| Formula | Symmetry | Case | Method | Remark | Result | measured |
|---|---|---|---|---|---|---|
| YSc4InN6 | Cm | - | DFT-r2SCAN | - | total (electronic + ionic) dielectric constant 51.5 | - |
| Hf-Ir-Co compound Hf4Ir7Co | C2/m | - | DFT-PBEsol | - | atomic volume 15.9 Å³ per atom | - |
| ScAuGe | P63mc | - | TPSS | doubtful | electronic density of states near the Fermi level (within about 0.2 eV) 0.201 states/eV per atom | - |
| EuPd2As2 | P4/mmm | - | DFT (LDA) | - | largest atomic spin magnetic moment 6.669 μ_B | - |
| defect chalcopyrite CdAl2Te4 | I-4 | -2% uniaxial strain along [100] | PBE0@PBE | - | calculated direct band gap 2.967 eV | - |
| Ti5CN4 | R-3m | - | DFT-PBE | - | atomic volume 9.7 Å³ per atom | - |
| indium gallium telluride (InGaTe2) | R3m | - | PBE+D3(BJ) | - | ρ 5.655 g/cm³; mean NN distance 2.697 Å; cell parameter a 4.195 Å; lattice parameter c 25.41 Å; average distance from the Te site to its 3 nearest neighbors 2.775 Å | - |
| strontium nickel oxide (Sr2Ni2O5) | P4/mmm | - | LAK | doubtful: it includes the strain energy of another functional's geometry | E_form -2.04 eV atom⁻¹ | - |
| magnesium orthosilicate | I4/mmm | - | DFT-PBE | - | E_form -2.44 eV atom⁻¹ | Mg2SiO4 (olivine, Pnma): formation enthalpy -2170.4 kJ/mol, or -3.2135 eV/atom (298.15 K) |
| platinum cobalt silicide (Pt2Co3Si10) | R-3m | - | DFT-PBEsol | - | E_form -0.55 eV atom⁻¹ | - |
| zinc-blende GaBi | F-43m | - | vdW-DF-C09 | without LO-TO splitting | maximum zone-center phonon frequency (no LO-TO splitting) 180 cm^-1 | - |
| NbSnS2 | P63/mmc | - | DFT-PBEsol | - | atomic volume 20.3 Å³ per atom | volume 20.78 Å³/atom (diffraction) |
| VWSi4 | C2/m | +1% biaxial strain in the (001) plane | DFT-PBE | - | cell parameter a 8.544 Å; lattice parameter b 3.227 Å; lattice parameter c 6.325 Å; ρ 7.140 g/cm³; mean NN distance 2.583 Å; shortest V–X distance (X in the first shell) 2.575 Å | - |
| La-Fe-Ni-Ga compound La2FeNiGa4 | Amm2 | ε_biax = +2.4% in the (001) plane | DFT-PBE | - | magnetic moment 0.27 μB/atom | - |
| ZrWS2Te2 | P-6m2 | at the lattice parameters of WMoS2Te2 | PBE+D3(BJ) | - | calculated electronic band gap 0.00 eV | - |
| Cs5SeCl3 | P-62m | - | PBE+D3(BJ) | - | calculated electronic band gap 0.95 eV | - |
| zirconium niobium nitride (Zr2NbN3) | P-3m1 | - | optB88-vdW | doubtful: it includes the strain energy of another functional's geometry | E_form -1.71 eV atom⁻¹ | - |
| AlGaAs2 | Cm | - | GFN1-xTB (tight binding) | - | atomic volume 22.8 Å³ per atom | - |
| Ti-Cu compound TiCu | P-6m2 | at 7.5 gigapascals | DFT-PBEsol | - | atomic volume 13.0 Å³ per atom | TiCu (P4/mmm) at ambient pressure: volume 14.08 Å³/atom (diffraction) |
| TeSe5 | C2 | C2-ordered, unlike-pair fraction 17% | PBE+D3(BJ) | - | atomic volume 25.6 Å³ per atom | - |
| cristobalite-type BAsO4 | I-4 | - | DFT-PBE | - | total (electronic + ionic) dielectric constant 5.8 | - |
| cadmium zinc oxide (CdZnO2) | R3m | ε_biax = -1% in the (0001) plane | r²SCAN+rVV10 | - | calculated direct band gap 0.266 eV | - |
| Ba3SiO | Pm-3m | - | DFT-PBE | - | cell parameter a 5.421 Å; ρ 4.754 g/cm³; mean NN distance 2.935 Å | - |
| Mg-Hf-Sc compound MgHfSc2 | Pmm2 | at 8 gigapascals | MACE-MPA-0 (machine-learned potential) | - | atomic volume 20.6 Å³ per atom | - |